Simulation summary

rVV10+SOC run on MnFeS2 in P-4m2 finished: magnetic moment = 0.32 μ_B/atom
OFR2 run on Ba2CrVSO5 in I4mm, on the lattice of Ba2CrNbSO5 finished: magnetic moment = 0.30 μ_B/atom
DFT-HSE06 run on Co7In in Fm-3m, on the lattice of Rh7In finished: magnetic moment = 1.71 μ_B/atom
PBEsol+SOC run on M'-gadolinium orthotantalate, +4.5% shear strain between [010] and [100] finished: magnetic moment = 1.16 μ_B/atom [measured: unstrained GdTaO4 (C2/c): saturation moment per atom = 1.147 μB (powder, saturating magnetisation at 2 K and 9 T)]
revM11 run on NaMnCl3 in R-3 finished: magnetic moment = 1.00 μ_B/atom
PBEsol+U+D3(BJ) run on NdGeBi in Cmcm finished: magnetic moment = 1.02 μ_B/atom
r2SCAN+rVV10 run on Ti3ReAu2 in P4/mmm finished: magnetic moment = 0.17 μ_B/atom
DFT-r2SCAN run on MnCaSe2 in R-3m (remark: not the ground state) finished: magnetic moment = 1.25 μ_B/atom
DFT-PBEsol run on NiCu in Pm-3m finished: magnetic moment = 0.08 μ_B/atom
r2SCAN+SOC run on VPt3 in Pm-3m, +2% uniaxial strain along [111] (remark: doubtful) finished: magnetic moment = 0.34 μ_B/atom [measured: unstrained VPt3 (Pm-3m): saturation moment per atom = 0.025 μB (4.2 K, high-field magnetization to 150 kOe)]
DFT-HSE06 run on MoWF10 in P-1 finished: magnetic moment = 0.17 μ_B/atom
DFT-PBEsol run on Fe3PbGe2 in P-6m2, on the lattice of Fe3Sn2Pb finished: magnetic moment = 1.13 μ_B/atom
PBEsol+SOC run on MnCoAl4 in P4/mmm finished: magnetic moment = 0.23 μ_B/atom
AM05 run on barium hexafluoroiridate(IV) in R-3m finished: magnetic moment = 0.12 μ_B/atom
DFT-r2SCAN run on CoPtBr6 in R-3 finished: magnetic moment = 0.38 μ_B/atom
DFT-HSE06 run on VH4O2Cl2 in C2/m (remark: not the ground state) finished: magnetic moment = 0.33 μ_B/atom